PBEsol+D3(BJ)-ATM run on palladium diselenide (PdSe2) (space group Pa-3, cubic) finished: theoretical band gap Eg = 0.00 eV; vs expt.: PdSe2 (layered pentagonal, Pbca): band gap 0.5 eV (optical transmission and reflection)